{"compound": "HgZnS2", "space_group": "Pmn21", "method": "PET-OMAD-S (machine-learned potential)", "V/N [Å³ per atom]": 22.0}
{"compound": "Au1 I1 S1", "space_group": "P-1, no. 2", "method": "r2SCAN+D3(BJ)", "V/N [Å³ per atom]": 28.4}
{"compound": "Al4 Ba1 Ga3", "space_group": "P4/mmm, no. 123", "method": "DFT-r2SCAN", "V/N [Å³ per atom]": 21.0}
{"compound": "gallium monoxide", "space_group": "Imm2, no. 44", "system": "+0.5% uniaxial strain along [010]", "method": "vdW-DF3-opt1", "V/N [Å³ per atom]": 15.2}
{"compound": "hexagonal lithium peroxide", "space_group": "P6_3/mmc, no. 194", "method": "PET-OMat-S (machine-learned potential)", "V/N [Å³ per atom]": 8.3, "experimental value": "volume = 8.37 Å³/atom (diffraction)"}
{"compound": "ordered In0.25Ga0.75N", "space_group": "P-4m2, no. 115", "system": "+0.75% uniaxial strain along [100]", "method": "GFN1-xTB (tight binding)", "V/N [Å³ per atom]": 13.9}
{"compound": "Li2 Na1 Rh3 Sn3 Zr3", "space_group": "Imm2, no. 44", "method": "DFT-HSE06", "V/N [Å³ per atom]": 17.0}
{"compound": "ordered Al0.375Ga0.625P0.375As0.5Sb0.125", "space_group": "Pm, no. 6", "method": "PET-OMat-S+D3(BJ) (machine-learned potential)", "V/N [Å³ per atom]": 22.5}
{"compound": "C1 Ti2", "space_group": "P-3m1, no. 164", "method": "DFT-r2SCAN", "V/N [Å³ per atom]": 13.3}
{"compound": "Hf3 N4 Ta1", "space_group": "Pmm2, no. 25", "system": "+1.5% uniaxial strain along [100]", "method": "MACE-MPA-0 (machine-learned potential)", "V/N [Å³ per atom]": 11.4}
{"compound": "Rh1 Sc2 Sn1", "space_group": "P4/mmm, no. 123", "method": "DFT-r2SCAN", "V/N [Å³ per atom]": 19.6}
{"compound": "In4NPAs2", "space_group": "Amm2", "method": "DFT-r2SCAN", "V/N [Å³ per atom]": 24.2}